Simulation summary

C10H7N3 (space group P-1) by rVV10 → cell volume per atom 10 Å3/atom; vs expt.: volume 10.56 Å³/atom (293 K, diffraction)
monoclinic InAl2Ga2N3As2 (space group Cm) by DFT (PBEsol) → cell volume per atom 16 Å3/atom
trigonal Nb3Co2PtSi3 (niobium cobalt platinum silicide) (space group P3m1) by r2SCAN meta-GGA → cell volume per atom 16 Å3/atom
GeSnSSe3 (space group Cm) by rev-vdW-DF2 → cell volume per atom 24 Å3/atom